DFT results

Within DFT-LDA, Ge2Sb2Se2Te3 [Cm] (+4.5% (001) biaxial strain) is found to have an atomic volume of 30.6 A^3/atom.
tungsten nitride (WN) [P63/mmc] was studied in DFT (PBEsol), where its atomic volume equals 10.0 A^3/atom. Experimentally, WN (P-6m2) has a volume of 10.23 Å³/atom (diffraction).
ordered InP0.2As0.8 [I-4m2] was studied in DFT-LDA, where its atomic volume equals 27.1 A^3/atom.
Within DFT (PBE), Li2TaNbO6 [R3] (at 2 GPa) is found to have an atomic volume of 10.7 A^3/atom.